Calculated properties

crystal, space group, case, measured, functional, remark, result
trilayer nickelate La-438, -, "Sb_Ni center (site 2 of 2), 1 in 6", -, r2SCAN, -, electronic density of states near the Fermi level (within about 0.4 eV) 0.129 states/eV per atom; spin polarisation in the vicinity of the Fermi level -21.22 %; net spin magnetic moment per cell 3.423 μB; largest local spin magnetic moment μ_spin 1.011 μB
Cu1 O5 Ru1 Sr1, C2/c, "V_Sr[0] center, 32-atom cell", -, HSE06, -, electronic density of states near the Fermi level (within about 0.4 eV) 0.341 states/eV per atom
Sb3AsN4O4, P1, -, -, r2SCAN, -, compression modulus 27 GPa
Mo1 Se4 Te4 W3, P-6m2, "Mo_W[0] center (next to 3 Se and 3 Te), 48-atom cell, from the pure elements", -, HSE06, doubtful: it includes the strain energy of another functional's geometry, energy of formation -0.5 eV
Cu1 Ni3 Pd1 Sc1, R3m, -, -, PET-OMat-S (machine-learned potential), -, modulus of rigidity (Hill average) 71.04 GPa; aggregate Young's modulus Y (VRH) 184.7 GPa; highest Γ-point phonon frequency of the simulation cell 359.5 cm-1; ScPdNi4–ScPdCu4 mixing energy (F-43m endmembers as reference) 1.091 meV per atom; Poisson's ratio (Voigt–Reuss–Hill average) 0.300; polycrystalline P-wave velocity 5.490 km/s
Ba2V2O7, C2/m, "(110) surface, 6.2 Å film", "bulk Ba2V2O7 (P-1): band gap = 3.09 eV (powder, UV-visible absorption edge)", HSE12s, -, calculated smallest valence-to-conduction band gap at the same k-point 5.232 eV
Co2 Ga1 Ge2, P-3m1, "V_Co[0] center, 30-atom cell, from the pure elements", -, r2SCAN, -, energy of formation 0.4 eV
Mg3 Mn1 N3, Cmcm, "C_N center (6-fold site), 1 in 12", -, MVS, -, net spin magnetic moment per cell 1 μB; largest local spin magnetic moment μ_spin 2.036 μB
K1 Na1 Se2 Zn1, C2/c, -, -, PBEsol, -, formation energy from the elements -0.9 eV atom⁻¹
Cs1 I1 O6 Ti1(11-20) slab, P312, 7.8 Å film, -, HSE06, -, calculated band gap 3.8 eV
Au1 Nb1 V1, Cmmm, -, -, HSE06, -, cell volume per atom 16 Å³ per atom
As1 H1 K1, P1, -, -, PBEsol, doubtful, hole effective mass m_h* harmonically averaged over directions 1.424 m_0